Computed values

Within LDA, tetragonal AuGe<sub>3</sub>Sr [I4mm] is found to have a volume of 21 Å³/atom.
Within PET-OMat-S (machine-learned potential), monoclinic Pd<sub>5</sub>Sn [C2/m] is found to have a volume of 16 Å³/atom.
Cd3GeI8 [R-3m] was studied in rVV10, where its volume equals 37 Å³/atom.
tetragonal Ga<sub>2</sub>Se<sub>3</sub> [I4<sub>1</sub>md] (under biaxial strain of +2.4% in the (001) plane) was studied in GGA-PBEsol, where its volume equals 29 Å³/atom. Measurements on unstrained Ga2Se3 (Cc) find a volume of 24.56 Å³/atom (diffraction).